Calculated properties

Crystal & Symmetry & Case & Method & Compression modulus [GPa] & experiment \\
\hline
Pd & - & - & PBEsol & 204 & bulk modulus = 180.8 GPa (fcc) \\
orthorhombic strontium calcium zinc nitride (SrCa₃Zn₂N₄) & Amm2, orthorhombic & - & PBEsol & 83 & - \\
cubic AuCu₂ intermetallic & Fd-3m, cubic & - & PET-OMAD-S (machine-learned potential) & 160 & - \\
AlB2-type B₂Lu & - & - & PET-OMAD-S (machine-learned potential) & 178 & - \\
orthorhombic ruthenium tungsten molybdenum carbide (RuW₂MoC₄) & Pmm2, orthorhombic & - & r2SCAN & 380 & - \\
cubic Al₄As₃P & P-43m, cubic & - & LDA & 79 & - \\
tetragonal zinc cadmium oxide (ZnCdO₂) & P4/mmm, tetragonal & - & PBEsol & 161 & - \\
indium phosphide (InP) & - & +1.5% uniaxial strain along [001] & PBEsol & 66 & unstrained InP (F-43m): bulk modulus = 71 GPa (from measured elastic constants) \\
3C-SiC & F-43m & +1% biaxial strain in the (110) plane & PBEsol & 208 & unstrained SiC (β (cubic), F-43m): bulk modulus = 224 GPa \\
rhombohedral calcium nitride (Ca₂N) & R-3m, rhombohedral & - & PET-OMAD-S (machine-learned potential) & 19 & bulk modulus = 45 GPa (synchrotron powder XRD in a diamond-anvil cell at room temperature) \\
trigonal hafnium zirconium carbide (Hf₂ZrC₃) & P-3m1, trigonal & - & PBEsol & 248 & - \\
Ir2RhPt & P4mm & - & r2SCAN & 321 & - \\